Calculated properties

* chalcopyrite beryllium silicon nitride, [001] axis strained uniaxially by -1.6%: DFT (PBEsol) static dielectric constant 8.5
* copper silver sulfide (AgCuS) [Pnma, no. 62], uniaxial ε_[010] = +1.5%, ε_⊥ = 0: WC hole mass (harmonic mean over directions) 0.701 m_e
* W3Mo2 [C2/m], -2% biaxial strain in the (010) plane: EAM (force field) energy relative to the unstrained cell 21.70 meV/atom, mean in-plane stress, positive in tension -11.35 GPa
* Zr18Co5Sn4 [Pm, no. 6]: DFT (PBE) net magnetic moment 0.00 μB per atom
* Sn3Ge6Si [R3m, no. 160], (0001) biaxial strain, ε = +0.5%: DFT-LDA density of states within about 0.2 eV of the Fermi level 0.041 states/eV per atom, energy relative to the unstrained cell 0.559 meV/atom, mean in-plane stress, positive in tension 0.686 GPa
* NbSnS2Se2 [Cm, no. 8]: rev-vdW-DF2 volume 24.7 Å³ per atom
* Hf3VSe8, sheet, +0.8% biaxial strain in its plane: revPBE (remark: doubtful) work function 5.13 eV
* ZrGe3O8 [Pmmm, no. 47]: PET-OMat-S+D3(BJ) (machine-learned potential) volume 10.5 Å³ per atom
* La2VRuO6 [P4/mmm, no. 123]: DFT-LDA (remark: not the ground state; doubtful) volume 11.5 Å³ per atom
* HfPtSe4 [P2/m]: PBE+D3(BJ) (remark: doubtful: the gap is so narrow that the bands may be crossed or inverted) theoretical smallest direct gap 0.464 eV
* Fe3Ni3Si2 [Pmmm, no. 47], (100)-plane biaxial strain: +2%, cell clamped out of plane: DFT-LDA net magnetic moment 0.79 μB per atom
* NbVW2 [P2/m, no. 10], ordered P2/m structure with 75% unlike-atom pairs: SevenNet-l3i5 (machine-learned potential) volume 15.9 Å³ per atom
* V3Co2NiSi3 [P3m1, no. 156], [1-100] axis strained uniaxially by +0.8%: r2SCAN meta-GGA volume 13.3 Å³ per atom
* matlockite-type BaFI [P4/nmm], -1.5% uniaxial strain along [110]: DFT (PBEsol) (remark: doubtful: it relaxed to a cell whose proportions differ from the given one's by over 8%) volume 27.7 Å³ per atom [experiment: unstrained BaFI (P4/nmm): volume 28.74 Å³/atom (diffraction)]
* La2MgSnO6 [P4/mmm]: MACE-MPA-0 (machine-learned potential) formation energy -2.81 eV per atom
* WMoO6, freestanding sheet, under an in-plane biaxial strain of +1.5%: PBEsol+U (remark: doubtful) ionization potential 7.88 eV